Relaxed structures from a DFT study of GaSb (F-43m) with Te on 1.56% of the Sb sites (2.7×10²⁰ cm⁻³); periodic array of neutral dopants, at the undoped r2SCAN+rVV10 lattice

They can include metastable forms, forms that only their symmetry keeps from distorting, and reference structures, such as a clean host or a free molecule. Many lattices were held, and may come from another functional.

A doped cell (64 Ga, 63 Sb and 1 Te atoms), relaxed in r2SCAN on the undoped crystal's lattice:
128
Lattice="0 12.2093 12.2093 12.2093 0 12.2093 12.2093 12.2093 0" pbc="T T T"
Sb 1.545 1.536 1.536
Sb 4.581 4.581 1.529
Sb 7.628 7.628 1.529
Sb 10.673 10.664 1.536
Ga 6.105 3.053 3.053
Ga 9.157 6.104 3.053
Ga 12.211 9.159 3.07
Ga 15.26 12.208 3.07
Sb 4.581 1.529 4.581
Sb 1.528 4.578 4.578
Sb 7.631 4.578 4.578
Sb 4.581 7.628 4.576
Sb 10.681 7.628 4.581
Sb 7.631 10.681 4.578
Sb 13.735 10.683 4.588
Sb 10.684 13.735 4.581
Ga 9.157 3.053 6.104
Ga 6.105 6.104 6.104
Ga 12.211 6.106 6.106
Ga 9.158 9.158 6.106
Ga 15.264 9.155 6.11
Ga 12.207 12.211 6.11
Ga 18.313 12.208 6.106
Ga 15.26 15.261 6.106
Sb 7.628 1.529 7.628
Sb 4.581 4.576 7.628
Sb 10.681 4.581 7.628
Sb 1.545 7.621 7.621
Sb 7.633 7.628 7.628
Sb 13.734 7.631 7.631
Sb 4.588 10.664 7.621
Sb 10.684 10.682 7.631
Sb 16.787 10.684 7.631
Sb 7.633 13.735 7.631
Sb 13.737 13.735 7.631
Sb 10.684 16.785 7.631
Ga 12.211 3.07 9.159
Ga 9.158 6.106 9.158
Ga 15.264 6.11 9.155
Ga 6.122 9.159 9.159
Ga 12.21 9.158 9.158
Ga 18.309 9.155 9.155
Ga 9.162 12.211 9.155
Ga 15.261 12.208 9.158
Ga 21.349 12.208 9.159
Ga 12.207 15.257 9.155
Ga 18.313 15.261 9.158
Ga 15.26 18.297 9.159
Sb 10.673 1.536 10.664
Sb 7.631 4.578 10.681
Sb 13.735 4.588 10.683
Sb 4.588 7.621 10.664
Sb 10.684 7.631 10.682
Sb 16.787 7.631 10.684
Te 1.526 10.683 10.683
Sb 7.64 10.683 10.683
Sb 13.735 10.683 10.683
Sb 19.831 10.683 10.683
Sb 4.588 13.745 10.702
Sb 10.684 13.735 10.684
Sb 16.787 13.735 10.682
Sb 7.631 16.788 10.685
Sb 13.735 16.778 10.683
Sb 10.673 19.83 10.702
Ga 15.26 3.07 12.208
Ga 12.207 6.11 12.211
Ga 18.313 6.106 12.208
Ga 9.162 9.155 12.211
Ga 15.261 9.158 12.208
Ga 21.349 9.159 12.208
Ga 6.122 12.208 12.208
Ga 12.21 12.208 12.208
Ga 18.309 12.211 12.211
Ga 9.158 15.261 12.208
Ga 15.264 15.257 12.211
Ga 21.362 15.266 12.217
Ga 12.211 18.297 12.208
Ga 18.318 18.31 12.217
Ga 24.361 12.267 12.267
Ga 15.319 21.309 12.267
Sb 10.684 4.581 13.735
Sb 7.633 7.631 13.735
Sb 13.737 7.631 13.735
Sb 4.588 10.702 13.745
Sb 10.684 10.684 13.735
Sb 16.787 10.682 13.735
Sb 7.633 13.738 13.738
Sb 13.734 13.735 13.735
Sb 19.838 13.735 13.735
Sb 10.681 16.785 13.738
Sb 16.787 16.785 13.735
Sb 13.717 19.83 13.745
Ga 15.26 6.106 15.261
Ga 12.207 9.155 15.257
Ga 18.313 9.158 15.261
Ga 9.158 12.208 15.261
Ga 15.264 12.211 15.257
Ga 21.362 12.217 15.266
Ga 12.211 15.261 15.261
Ga 18.315 15.263 15.263
Ga 24.411 15.266 15.266
Ga 15.269 18.31 15.266
Ga 21.365 18.313 15.263
Ga 18.318 21.359 15.266
Sb 10.684 7.631 16.785
Sb 7.631 10.685 16.788
Sb 13.735 10.683 16.778
Sb 10.681 13.738 16.785
Sb 16.787 13.735 16.785
Sb 13.733 16.788 16.788
Sb 19.84 16.788 16.788
Sb 16.787 19.84 16.79
Ga 15.26 9.159 18.297
Ga 12.211 12.208 18.297
Ga 18.318 12.217 18.31
Ga 15.269 15.266 18.31
Ga 21.365 15.263 18.313
Ga 18.315 18.313 18.313
Ga 24.411 18.31 18.31
Ga 21.362 21.359 18.31
Sb 10.673 10.702 19.83
Sb 13.717 13.745 19.83
Sb 16.787 16.79 19.84
Sb 19.838 19.84 19.84
Ga 15.319 12.267 21.309
Ga 24.361 21.309 21.309
Ga 18.318 15.266 21.359
Ga 21.362 18.31 21.359
